Computed values

Compound  Space group  Case  Theory  Result  expt.
Hf2Al4C5  R-3m  interstitial Br  r²SCAN  ΔM_tot of the cell on adding one Br atom 0.00 Bohr magnetons  -
Ca2GdO3  P-3m1, No. 164  (10-12) surface  r²SCAN  surface formation energy 0.77 J/m^2  -
HfMn2  P63/mmc, No. 194  -  r²SCAN  average volume per atom 15.8 Å3/atom  volume 14.79 Å³/atom (diffraction)
Mn4Fe2Ga3  P-3m1, No. 164  -  r²SCAN  bulk modulus B0 98 GPa  -
Al2GeTe  I-42d, No. 122  substitutional Cd impurity at the Al site  the study of a defect (r²SCAN+rVV10, against HSE06's band edges, with one trapped carrier's self-interaction removed)  E_f(defect) at EF = (EV + EC)/2 for the most favorable chemical potentials 0.67 eV  -
α-NaFeO2  R-3m  -  r²SCAN+U  calculated density 4.33 g/cm^3; formation energy ΔEcp relative to the most competing phases -52 meV per atom  NaFeO2 (phase not stated): density 4.05 g/cm³
In2O(PO4)  P-1, No. 2  -  HSEsol  computed band-gap energy 3.47 eV  -
In2BiTe  P-3m1, No. 164  -  r²SCAN  average volume per atom 38.3 Å3/atom  -